HSE06 run on Sr2ErNbO6 (space group P21/c) (remark: 4f levels left out) finished: calculated least direct gap = 4.93 eV
r²SCAN, of the electrons alone, at long wavelengths run on gamma-GeMg2O4 finished: birefringence = 0.000, refractive index = 1.780 [expt.: refractive index = 1.768 (spinel, at 589 nm)]
r²SCAN run on Sr2Ge (space group Fm-3m), (110) surface finished: surface energy = 0.6 J/m²
r²SCAN run on KNb2O6Sr (space group No. 123) finished: volume = 13 Å³ per atom
r²SCANh run on Cu2HgS3SeSi (space group No. 31) (remark: without LO-TO splitting) finished: top optical phonon = 520 cm⁻¹
a learned potential, in random cells that it relaxed and DFT didn't run on CrMgS4Sc (space group No. 74), pair: Cr Sc finished: ordering energy by a learned potential, in cells that it relaxed and DFT didn't = -10 meV per atom
linear response in r²SCAN run on Sc2Pt3Ga5 (space group Cmc21) finished: electron-phonon coupling λ in r2SCAN = 0.57
r²SCAN run on CGaTm3 (space group No. 221) finished: shear modulus = 80 GPa, Young's modulus = 187 GPa
r²SCAN run on ScSnTi2 (space group No. 63) finished: width of the hyperbolic range of photon energy = 0.00 eV, chroma C* = 2, lightness L* = 80, redness a* = 0.00, yellowness b* = 2, least plasma energy over polarisations = 0.98 eV
HSE06 run on ordered Ga0.25Al1.75O3 (space group No. 148) finished: calculated band gap = 7.5 eV
Boltzmann transport at a constant relaxation time (r²SCAN's bands fitted to HSE06's, with spin-orbit coupling) run on rock-salt CdS (space group Fm-3m) finished: ratio of the best axis's peak power factor with electrons at 600 K to the worst axis's at that doping = 1.0, ratio of the best axis's peak power factor with holes at 600 K to the worst axis's at that doping = 1.0, complexity factor with 10²¹ holes per cm³ at 600 K = 31.3
r²SCAN run on AgGaLi (space group No. 194) finished: volume = 16 Å³ per atom
r²SCAN+U run on GeMnNa2O4 (space group No. 7) finished: net moment = 0.0 μB per atom
r²SCANh run on Bi2Pt2O7 (space group Fd-3m) finished: calculated band gap = 1.8 eV
r²SCAN run on BaGaLaO4 (space group No. 19), (011) face finished: surface energy = 1.0 J/m²
PBEsol run on chalcopyrite GeSb2Zn, (102) face finished: surface energy = 0.6 J/m²
PBEsol, with the gap widened to HSE06's run on BaBr3Cs (space group No. 161) finished: electronic permittivity with the gap widened to HSE06's = 2.6, static permittivity with the gap widened to HSE06's = 7.2
Boltzmann equation in r²SCAN, with Mg's mass set to 65.4 run on Mg3ZnS4 (space group P-43m), temperature: 300, mass of: Mg, mass: 65.4 finished: share of the lattice thermal conductivity that is tunnelling between modes at 300 K by the Boltzmann equation in r2SCAN, with one element's mass changed = 1.41 %, share of the heat-carrying phonons' scattering that is by four-phonon collisions at 300 K by the Boltzmann equation in r2SCAN, with one element's mass changed = 14.3 %, free path beyond which half of the heat is carried at 300 K by the Boltzmann equation in r2SCAN, with one element's mass changed = 228.6 nm, lattice thermal conductivity along a at 300 K by the Boltzmann equation in r2SCAN, with one element's mass changed = 24.49 W/(m K), lattice thermal conductivity along b at 300 K by the Boltzmann equation in r2SCAN, with one element's mass changed = 24.49 W/(m K), lattice thermal conductivity along c at 300 K by the Boltzmann equation in r2SCAN, with one element's mass changed = 24.49 W/(m K)
r²SCAN run on CNb3Re2 (space group No. 213), (111) face finished: surface energy = 2.8 J/m²
r²SCAN run on aurihydrargyrumite (Au6Hg5) finished: ratio of the second-greatest to the greatest of the three principal plasma energies = 1, share of sunlight that a flat surface absorbs = 23 %, transmittance of daylight through a film 10 nm thick = 25 %, plasmonic quality −ε1/ε2 at 633 nm = 1.32, reflectance at 633 nm = 80 %, contrast of the reflectance between polarisations at 633 nm = 6 points
HSE06 run on Ag2GaBS4 (space group I-4) finished: calculated least direct gap = 2.95 eV
r²SCAN+rVV10 run on In3Sc10Te3 (space group No. 189) finished: energy of formation = -0.8 eV per atom
r²SCAN+D4 run on 3R-GaSe finished: lattice thermal conductivity along a at 300 K by the Boltzmann equation in r2SCAN = 26.63 W/(m K), lattice thermal conductivity along b at 300 K by the Boltzmann equation in r2SCAN = 26.63 W/(m K), lattice thermal conductivity along c at 300 K by the Boltzmann equation in r2SCAN = 1.77 W/(m K), share of the heat-carrying phonons' scattering that is by four-phonon collisions at 300 K by the Boltzmann equation in r2SCAN = 9.4 %, free path beyond which half of the heat is carried at 300 K by the Boltzmann equation in r2SCAN = 120.3 nm, mean lattice thermal conductivity with one isotope of each element at 300 K by the Boltzmann equation in r2SCAN = 19.29 W/(m K) [expt.: GaSe (P-6m2): thermal conductivity = 16.2 W/(m K) (single crystal, in the basal plane, 300 K, read from curves of Guseinov & Rasulov 1966), thermal conductivity = 2 W/(m K) (single crystal, along c, 300 K, read from curves of Guseinov & Rasulov 1966)]
phonons at Γ and the response to a field (r²SCAN) run on Föppl-structure Li2O2 finished: static permittivity, as AMSET was given it = 8.6, polar phonon's effective energy = 73 meV